Simulation summary

DFT-r2SCAN run on Y2Sc5AlN8 [C222] finished: volume = 12 Å³/atom
vdW-DF-cx run on Mg7Al [P-6m2, hexagonal] finished: volume = 22 Å³/atom
DFT-PBE run on zinc blende BP [F-43m, cubic], +2.25% isotropic strain within the (001) plane finished: volume = 12 Å³/atom [measured: unstrained BP (F-43m): volume 11.77 Å³/atom (diffraction)]
PET-OMat-S (machine-learned potential) run on Sc3In2AlN6 [C2/m, monoclinic], +1.5% isotropic strain within the (001) plane finished: volume = 12 Å³/atom
DFT (LDA) run on Sn3Ta3C4Ge2 [P3m1, trigonal] finished: volume = 18 Å³/atom
rigid-ion Morse (force field) run on Ti3GeO8 [P3m1, trigonal], +2% isotropic strain within the (11-20) plane finished: volume = 23 Å³/atom
MACE-MPA-0 (machine-learned potential) run on Sr2HfSnO6 [C2/m, monoclinic], +1% isotropic strain within the (001) plane finished: volume = 14 Å³/atom
PET-OMat-S (machine-learned potential) run on HfWAlC [P-6m2, hexagonal], under 4 GPa pressure finished: volume = 14 Å³/atom
GFN1-xTB (tight binding) run on Ge2Si [Pmn21, orthorhombic], -4.5% axial strain in the [001] direction finished: volume = 23 Å³/atom
PW91 run on La2Sb [I4/mmm, tetragonal] finished: volume = 33 Å³/atom [measured: volume 32.32 Å³/atom (diffraction)]
PBE+U run on GdPtAl [Pnma, orthorhombic] finished: volume = 20 Å³/atom
LDA+U run on FeNiF4 [Cmmm] (remark: doubtful: the cell isn't fully relaxed) finished: volume = 11 Å³/atom
DFT-PBE run on Li2BiNbS6 [R-3, rhombohedral] finished: volume = 22 Å³/atom
PET-MAD-S 1.6 (machine-learned potential) run on Ag3In3GaSb [Pm, monoclinic] finished: volume = 23 Å³/atom
SevenNet-0+D3(BJ) (machine-learned potential) run on TiCl4 [P2/c] finished: volume = 24 Å³/atom [measured: TiCl4 (P21/c): volume 29.62 Å³/atom (150 K, diffraction)]
DFT-PBE run on LiBSe2 [Cm, monoclinic], under 15 GPa pressure finished: volume = 15 Å³/atom
DFT-r2SCAN run on Pd4SiGe3 [P21/m, monoclinic] finished: volume = 16 Å³/atom
rev-vdW-DF2 run on WO2Br2 [Pmma, orthorhombic], -1% axial strain in the [100] direction finished: volume = 25 Å³/atom
PW91 run on cubic PbZrO3 finished: volume = 15 Å³/atom [measured: PbZrO3 (Pbam): volume 14.27 Å³/atom (100 K, diffraction)]
DFT-PBE run on Hf2S [P63/mmc, hexagonal], -2.4% isotropic strain within the (0001) plane finished: volume = 19 Å³/atom
Stillinger-Weber (force field) run on ZnCd3S4 [Cm, monoclinic], +1% axial strain in the [001] direction finished: volume = 24 Å³/atom
PBE+D3 run on In3GaPAs3 [Pmm2] finished: volume = 27 Å³/atom
PET-MAD-S 1.6 (machine-learned potential) run on BiTe [R-3m, rhombohedral] (remark: doubtful: it relaxed to a cell whose proportions differ from the given one's by over 8%) finished: volume = 34 Å³/atom [measured: BiTe (P-3m1): volume 33.89 Å³/atom (diffraction)]
CHGNet 0.3.0 (machine-learned potential) run on spinel ZnCr2S4 [Fd-3m], -1.6% biaxial strain in the (001) plane finished: volume = 18 Å³/atom [measured: unstrained ZnCr2S4 (Fd-3m): volume 17.78 Å³/atom (diffraction)]
rev-vdW-DF2 run on FeI2 [P-3m1, trigonal], -4.5% isotropic strain within the (0001) plane finished: volume = 28 Å³/atom
DFT-r2SCAN run on wolframite InTaO4 [P2/c] finished: volume = 12 Å³/atom [measured: volume 11.98 Å³/atom (diffraction)]
PET-OMat-S (machine-learned potential) run on Pb5SnSe6 [P2/m, monoclinic], +0.8% isotropic strain within the (010) plane finished: volume = 30 Å³/atom
SevenNet-l3i5 (machine-learned potential) run on eta-Hf3N2 [R-3m, rhombohedral], -1% isotropic strain within the (0001) plane finished: volume = 14 Å³/atom
PET-OMat-S (machine-learned potential) run on Pt7NiGeSi7 [Pm, monoclinic], +2.4% axial strain in the [010] direction finished: volume = 15 Å³/atom
MACE-MPA-0 (machine-learned potential) run on In3Al3N4P2 [P3m1, trigonal], under 6 GPa pressure finished: volume = 15 Å³/atom
rev-vdW-DF2 run on Ge4SSe3 [Pm], +2% biaxial strain in the (001) plane finished: volume = 24 Å³/atom
DFT-PBEsol run on Na2MoO4 [Fd-3m], -1% uniaxial strain along [001] finished: volume = 13 Å³/atom [measured: unstrained Na2MoO4 (Fd-3m): volume 13.50 Å³/atom (298 K, diffraction)]